We ran Boltzmann equation in r2SCAN on MnMg2F6 (space group P4_2/mnm) (temperature: 300) (remark: without scattering by spins) and found that its average lattice thermal conductivity at 300 K (r2SCAN) is 8.79 W/m-K, its smallest eigenvalue of the κL tensor at 300 K (r2SCAN-BTE) is 8.24 W/m-K and its κph anisotropy ratio (max/min, 300 K, r2SCAN-BTE) is 1.20.
We ran Boltzmann equation in r2SCAN on BeCdTe2 (space group I-42d) (temperature: 300) and found that its average lattice thermal conductivity at 300 K (r2SCAN) is 6.4 W/m-K, its smallest eigenvalue of the κL tensor at 300 K (r2SCAN-BTE) is 5.86 W/m-K, its κph anisotropy ratio (max/min, 300 K, r2SCAN-BTE) is 1.15, its mean relative spectral width of the phonon modes at 300 K from Boltzmann transport theory at the r²SCAN level is 0.83 % and its proportion of κL due to wave-like phonon tunnelling at 300 K (Boltzmann equation, r2SCAN) is 1.50 %.
When BeHg3Te4 (space group I-42m) (temperature: 300) is calculated with Boltzmann equation in r2SCAN, the average lattice thermal conductivity at 300 K (r2SCAN) is 0.841 W/m-K, the smallest eigenvalue of the κL tensor at 300 K (r2SCAN-BTE) is 0.77 W/m-K, the κph anisotropy ratio (max/min, 300 K, r2SCAN-BTE) is 1.13, the mean relative spectral width of the phonon modes at 300 K from Boltzmann transport theory at the r²SCAN level is 6.39 % and the proportion of κL due to wave-like phonon tunnelling at 300 K (Boltzmann equation, r2SCAN) is 11.24 %.
When TiCu4Te4 (space group P-43m) (temperature: 300) is calculated with Boltzmann equation in r2SCAN, the average lattice thermal conductivity at 300 K (r2SCAN) is 5.1 W/m-K, the smallest eigenvalue of the κL tensor at 300 K (r2SCAN-BTE) is 5.05 W/m-K, the κph anisotropy ratio (max/min, 300 K, r2SCAN-BTE) is 1.00, the mean relative spectral width of the phonon modes at 300 K from Boltzmann transport theory at the r²SCAN level is 1.70 % and the proportion of κL due to wave-like phonon tunnelling at 300 K (Boltzmann equation, r2SCAN) is 1.92 %.
We ran Boltzmann equation in r2SCAN on Ga2ZnCo (space group P4_2/mnm) (temperature: 300) (remark: without scattering by electrons; metallic, and in good metals electrons carry most of the heat; the lattice part leaves out scattering by electrons, so may be too high) and found that its average lattice thermal conductivity at 300 K (r2SCAN) is 2.56 W/m-K, its smallest eigenvalue of the κL tensor at 300 K (r2SCAN-BTE) is 2.05 W/m-K and its κph anisotropy ratio (max/min, 300 K, r2SCAN-BTE) is 1.38.
In experiments on TiCaO3 (Pnma), the thermal conductivity is 0.0473 W/(cm K) (317.8 K). When perovskite TiCaO3 (space group Pnma) (temperature: 300) is calculated with Boltzmann equation in r2SCAN, the average lattice thermal conductivity at 300 K (r2SCAN) is 3.34 W/m-K, the smallest eigenvalue of the κL tensor at 300 K (r2SCAN-BTE) is 3.19 W/m-K, the κph anisotropy ratio (max/min, 300 K, r2SCAN-BTE) is 1.14, the mean relative spectral width of the phonon modes at 300 K from Boltzmann transport theory at the r²SCAN level is 5.86 % and the proportion of κL due to wave-like phonon tunnelling at 300 K (Boltzmann equation, r2SCAN) is 39.08 %.
We ran Boltzmann equation in r2SCAN on Sn5Te6 (space group C2/m) (temperature: 300) (remark: without scattering by electrons; metallic, and in good metals electrons carry most of the heat; the lattice part leaves out scattering by electrons, so may be too high) and found that its average lattice thermal conductivity at 300 K (r2SCAN) is 1.1 W/m-K, its smallest eigenvalue of the κL tensor at 300 K (r2SCAN-BTE) is 0.92 W/m-K and its κph anisotropy ratio (max/min, 300 K, r2SCAN-BTE) is 1.51.
We ran Boltzmann equation in r2SCAN on Na3AgS2 (space group R-3c) (temperature: 300) and found that its average lattice thermal conductivity at 300 K (r2SCAN) is 1.9 W/m-K, its smallest eigenvalue of the κL tensor at 300 K (r2SCAN-BTE) is 1.40 W/m-K, its κph anisotropy ratio (max/min, 300 K, r2SCAN-BTE) is 1.96, its mean relative spectral width of the phonon modes at 300 K from Boltzmann transport theory at the r²SCAN level is 3.93 % and its proportion of κL due to wave-like phonon tunnelling at 300 K (Boltzmann equation, r2SCAN) is 12.35 %.
We ran Boltzmann equation in r2SCAN on IrMnO4 (space group Cmmm) (temperature: 300) (remark: without scattering by electrons or spins; metallic, and in good metals electrons carry most of the heat; the lattice part leaves out scattering by electrons, so may be too high) and found that its average lattice thermal conductivity at 300 K (r2SCAN) is 38.81 W/m-K, its smallest eigenvalue of the κL tensor at 300 K (r2SCAN-BTE) is 27.86 W/m-K and its κph anisotropy ratio (max/min, 300 K, r2SCAN-BTE) is 2.04.
When NaMn2(PO4)(P2O7) (space group C2/c) (temperature: 300) is calculated with Boltzmann equation in r2SCAN (remark: without scattering by spins), the average lattice thermal conductivity at 300 K (r2SCAN) is 1.56 W/m-K, the smallest eigenvalue of the κL tensor at 300 K (r2SCAN-BTE) is 0.81 W/m-K and the κph anisotropy ratio (max/min, 300 K, r2SCAN-BTE) is 2.52.
We ran Boltzmann equation in r2SCAN on SnLa2O5 (space group Pnma) (temperature: 300) and found that its average lattice thermal conductivity at 300 K (r2SCAN) is 4.62 W/m-K, its smallest eigenvalue of the κL tensor at 300 K (r2SCAN-BTE) is 3.15 W/m-K, its κph anisotropy ratio (max/min, 300 K, r2SCAN-BTE) is 2.26, its mean relative spectral width of the phonon modes at 300 K from Boltzmann transport theory at the r²SCAN level is 2.61 % and its proportion of κL due to wave-like phonon tunnelling at 300 K (Boltzmann equation, r2SCAN) is 9.38 %.
When MgScAlO4 (R-3m) is measured, the thermal conductivity is 4.2 W/(m K) (295 K, laser flash). When MgScAlO4 (space group P2/m) (temperature: 300) is calculated with Boltzmann equation in r2SCAN, the average lattice thermal conductivity at 300 K (r2SCAN) is 13.92 W/m-K, the smallest eigenvalue of the κL tensor at 300 K (r2SCAN-BTE) is 10.57 W/m-K, the κph anisotropy ratio (max/min, 300 K, r2SCAN-BTE) is 1.64, the mean relative spectral width of the phonon modes at 300 K from Boltzmann transport theory at the r²SCAN level is 2.11 % and the proportion of κL due to wave-like phonon tunnelling at 300 K (Boltzmann equation, r2SCAN) is 5.20 %.
When LiSb3O8 (space group P2_1/c) (temperature: 300) is calculated with Boltzmann equation in r2SCAN, the average lattice thermal conductivity at 300 K (r2SCAN) is 8.08 W/m-K, the smallest eigenvalue of the κL tensor at 300 K (r2SCAN-BTE) is 6.89 W/m-K, the κph anisotropy ratio (max/min, 300 K, r2SCAN-BTE) is 1.43, the mean relative spectral width of the phonon modes at 300 K from Boltzmann transport theory at the r²SCAN level is 1.27 % and the proportion of κL due to wave-like phonon tunnelling at 300 K (Boltzmann equation, r2SCAN) is 5.61 %.
We ran Boltzmann equation in r2SCAN on BaZnOTe (space group R3m) (temperature: 300) and found that its average lattice thermal conductivity at 300 K (r2SCAN) is 5.18 W/m-K, its smallest eigenvalue of the κL tensor at 300 K (r2SCAN-BTE) is 2.82 W/m-K, its κph anisotropy ratio (max/min, 300 K, r2SCAN-BTE) is 2.26, its mean relative spectral width of the phonon modes at 300 K from Boltzmann transport theory at the r²SCAN level is 1.86 % and its proportion of κL due to wave-like phonon tunnelling at 300 K (Boltzmann equation, r2SCAN) is 0.78 %.
When ZrSnO4 (space group P2/c) (temperature: 300) is calculated with Boltzmann equation in r2SCAN, the average lattice thermal conductivity at 300 K (r2SCAN) is 12.4 W/m-K, the smallest eigenvalue of the κL tensor at 300 K (r2SCAN-BTE) is 10.00 W/m-K, the κph anisotropy ratio (max/min, 300 K, r2SCAN-BTE) is 1.41, the mean relative spectral width of the phonon modes at 300 K from Boltzmann transport theory at the r²SCAN level is 1.35 % and the proportion of κL due to wave-like phonon tunnelling at 300 K (Boltzmann equation, r2SCAN) is 3.08 %.
When Cu2CdGeS4 (space group I-42m) (temperature: 300) is calculated with Boltzmann equation in r2SCAN, the average lattice thermal conductivity at 300 K (r2SCAN) is 5.07 W/m-K, the smallest eigenvalue of the κL tensor at 300 K (r2SCAN-BTE) is 4.37 W/m-K, the κph anisotropy ratio (max/min, 300 K, r2SCAN-BTE) is 1.24, the mean relative spectral width of the phonon modes at 300 K from Boltzmann transport theory at the r²SCAN level is 2.53 % and the proportion of κL due to wave-like phonon tunnelling at 300 K (Boltzmann equation, r2SCAN) is 2.46 %.